Simulation summary

According to r2SCAN meta-GGA, Hg₂BiBr [R3̄m, rhombohedral] (under 4 GPa) has an average volume per atom of 27.5 Å^3/atom. According to DFT-LDA, SrSn₂Si₂ [P3̄m1, trigonal] (+2.25% strain applied along the [0001] axis) (remark: doubtful) has a density of states within about 0.2 eV of the Fermi energy of 0.267 states/eV per atom. At the DFT (PBEsol) level, BaMo6S8 [R-3] shows an average volume per atom of 18.9 Å^3/atom. In experiments on BaMo6S8 (R-3), the volume is 19.54 Å³/atom (177 K, diffraction). According to DFT (PBEsol), HfSnO₄ [Cmmm, orthorhombic] (+1.5% shear deformation between [010] and [001]) has an elastic strain energy of 0.796 meV atom⁻¹ and a σ_shear of 1.383 GPa. According to MACE-MPA-0 (machine-learned potential), InScAl2O6 [I-42m] (remark: without LO-TO splitting) has a highest optical phonon frequency at Γ of 840 cm-1. At the HSE06 hybrid DFT level, a sheet of CdBr2 shows a VBM depth below vacuum of 8.06 eV. At the MS2 level, InGa₃Se₃S [P3m1, trigonal] shows a harmonic average of the effective mass of holes over crystal directions of 0.344 m_e. At the SevenNet-l3i5 (machine-learned potential) level, MoTaNbC₃ [I4mm, tetragonal] (remark: without LO-TO splitting) shows a highest optical phonon frequency at Γ of 635 cm-1. According to DFT (PBEsol), BiSbS₃ [R3m, rhombohedral] (under 8 GPa) has a density of states within about 0.2 eV of the Fermi energy of 0.231 states/eV per atom. At the PET-OMat-S (machine-learned potential) level, Heusler TiFe₂Sn [Fm3̄m, cubic] ((001) in-plane biaxial strain of -2.4%, no out-of-plane cell relaxation) shows an elastic strain energy of 21.97 meV atom⁻¹ and a ⟨σ∥⟩ (tension positive) of -11.28 GPa. According to HSE06 hybrid DFT, lanthanum dititanate pyrochlore (+1% (001) biaxial strain) has a computed direct band gap of 4.356 eV. Experimentally, unstrained La2Ti2O7 (monoclinic perovskite, P21) has a band gap of 3.8 eV. At the DFT (PBEsol) level, SnGe₂C₃ [Cm, monoclinic] shows a formation energy of 0.55 eV per atom. At the PBE+D3(BJ)-ATM level, KSrCO3F [P-6m2] shows an effective mass of electrons of 0.61 m_e. At the DFT (PBEsol) level, Zr2RhAuSn2 [R3m] shows a harmonic average of the effective mass of holes over crystal directions of 0.568 m_e, a G_VRH of 60.64 GPa, an E_Hill of 157.9 GPa, an elastic modulus C11 of 216.0 GPa and an elastic modulus C12 of 94.03 GPa. According to optB88-vdW, SrSnO2 [P4mm] has an average volume per atom of 18.0 Å^3/atom. At the r²SCAN+rVV10 level, La₃TiAl₂O₉ [Cmmm, orthorhombic] shows a density of states within about 0.4 eV of the Fermi energy of 0.190 states/eV per atom and a spin polarisation near the Fermi level of 58.97 %. At the DFT (PBEsol) level, GaC₂N [Pmm2, orthorhombic] shows a ρ_calc of 5.385 g cm⁻³, a ⟨dNN⟩ of 1.673 Å, an a-axis length of 2.705 Å, a lattice parameter b of 2.813 Å, a length of lattice vector c of 4.367 Å and a mean bond length between the Ga site and its 4 nearest neighbours of 1.924 Å. At the r2SCAN meta-GGA level, ordered PbGe₀.₅Sn₀.₅ [P3m1, trigonal] (under 3 GPa) shows an a-axis length of 4.452 Å, a length of lattice vector c of 15.26 Å, a ρ_calc of 7.681 g cm⁻³, a ⟨dNN⟩ of 2.746 Å, a shortest Pb–X distance (X in the first shell) of 2.707 Å and a longest Pb bond length in the first coordination shell of 2.910 Å. According to DFT (PBEsol), NiPbS₂ [P3̄m1, trigonal] has an average volume per atom of 18.2 Å^3/atom. According to rVV10, ordered W₀.₅Mo₀.₅O₃ [Pmc2₁, orthorhombic] (-0.5% strain applied along the [010] axis) has an average volume per atom of 12.8 Å^3/atom. According to SevenNet-l3i5 (machine-learned potential), TaVS₅ [I4mm, tetragonal] has a softest optical mode frequency at q = 0 (negative if unstable) of -152.7 cm-1. According to DFT (PBEsol), Ag₂PdPbO₄ [I4̄m2, tetragonal] (under 3 GPa) has an a-axis length of 4.544 Å, a length of lattice vector c of 10.07 Å, a ρ_calc of 9.478 g cm⁻³, a ⟨dNN⟩ of 2.186 Å, a shortest Pd–X distance (X in the first shell) of 2.001 Å and a longest Pd bond length in the first coordination shell of 2.001 Å. At the vdW-DF-cx level, Li₂ZrWO₆ [R3, rhombohedral] ((0001) in-plane biaxial strain of -1.5%, no out-of-plane cell relaxation) (remark: doubtful: the result may have an error that comes from the set-up or the analysis) shows an effective mass of electrons of 1.18 m_e. According to PBE+U, Ba₄Fe₃F₁₄ [P6̄2m, hexagonal] has an average volume per atom of 16.3 Å^3/atom. At the MACE-MPA-0+D3(BJ) (machine-learned potential) level, LiBiZr₂O₆ [P4/mmm, tetragonal] shows an average volume per atom of 14.2 Å^3/atom. At the HSE06@PBE level, Sr2AlBiO6 [Fm-3m] (at 3 GPa) shows a computed direct band gap of 2.137 eV. According to PBE+D3+SOC, ordered GaAs₀.₇₅P₀.₂₅ [Cm, monoclinic] has a computed VBM–CBM gap of 0.71 eV. Measurements on GaAs0.75P0.25 (alloy, F-43m) find a band gap of 1.72 eV (film, photoluminescence). According to rigid-ion Morse (force field), ordered Mg₀.₂₅Zn₀.₇₅O [R3m, rhombohedral] (-2% strain applied along the [11̄00] axis) has an elastic strain energy of 1.313 meV atom⁻¹ and a uniaxial stress (+ tensile, − compressive) of -1.678 GPa. At the r²SCAN+rVV10 level, HfNb4C2N3 [R3m] (-0.8% biaxial strain in the (0001) plane) shows a density of states within about 0.2 eV of the Fermi energy of 0.302 states/eV per atom. According to r2SCAN meta-GGA, Ge3Si8C [Cm] (-3% uniaxial strain along [100]) has a computed VBM–CBM gap of 0.00 eV. According to GFN1-xTB (tight binding), ordered WS₁.₅Se₀.₅ [P3m1, trigonal] (remark: doubtful: it relaxed to a cell whose proportions differ from the given one's by over 8%) has an average volume per atom of 17.4 Å^3/atom. At the DFT (PBEsol) level, SrCu₂As₂ [I4/mmm, tetragonal] shows an average volume per atom of 18.5 Å^3/atom.